formula	space group	system	functional	remark	result	measured
Ba₂SeH₂	I4/mmm, #139	(100) biaxial strain, ε = -1%	HISS	-	cell volume per atom 23.7 Å³ per atom	-
CuAlSTe	I2₁2₁2₁, #24	-	PET-MAD-S 1.6 (machine-learned potential)	without LO-TO splitting	ω_max(Γ) 384 cm^-1	-
Li₂RbPS₄	I-42m, #121	-	SOGGA	-	cell volume per atom 21.6 Å³ per atom	-
HfSnS₄	P3m1, #156	biaxially strained by +1.5% in the (0001) plane, cell otherwise fixed	r2SCAN+D3(BJ)	-	avg. NN distance rNN 2.565 Å; shortest S–X distance (X in the first shell) 2.551 Å; maximum first-shell bond length around sulfur 2.579 Å	-
La4Ga4O4Se3S5	Pm	-	DFT-HSE06	-	cell volume per atom 19.2 Å³ per atom	-
Hf2ZrTi3Al6	C2/m	-	PET-OMat-S (machine-learned potential)	-	cell volume per atom 17.6 Å³ per atom	-
Cd2Si2AsN3	C2	-	MS-B86bl	doubtful: it includes the strain energy of another functional's geometry	formation enthalpy -0.24 eV atom⁻¹	-
Sb₃Se₂	R-3m, #166	cell parameters taken from Sb₃Te₂	DFT (LDA)	-	computed E_gap 0.00 eV	-
InCl	P63/mmc	-	DFT (LDA)	-	cell volume per atom 36.1 Å³ per atom	InCl (P213): volume 29.56 Å³/atom (diffraction)
Sr₂GeO₄	P2₁/m, #11	external pressure of 4 GPa	r2SCAN+D3(BJ)-ATM	without LO-TO splitting	ω_max(Γ) 773 cm^-1	-
Ti2NbZn3	P4/mmm	-	DFT-PBEsol	-	cell volume per atom 15.0 Å³ per atom	-
Fe₂AlV	Cmmm, #65	-	DFT-r2SCAN	-	cell volume per atom 11.4 Å³ per atom	-